[r2SCAN meta-GGA] indium monoantimonide (Pmmn, No. 59) (remark: doubtful): mean atomic volume = 28.2 Å^3/atom [measured: InSb (F-43m): volume = 34.12 Å³/atom (diffraction)]
[GGA-PBEsol] carbon (Fd-3m, No. 227), +1% equibiaxial strain in (111): mean atomic volume = 5.7 Å^3/atom [measured: unstrained C (Fd-3m): volume = 5.67 Å³/atom (303 K, diffraction)]
[GGA-PBEsol] Ga2AlPSb2 (P3m1, No. 156), +0.75% equibiaxial strain in (0001): mean atomic volume = 26.2 Å^3/atom
[PET-OMAD-S (machine-learned potential)] HfCoNi2Si4 (Pm, No. 6), under an applied pressure of 5 GPa: mean atomic volume = 12.5 Å^3/atom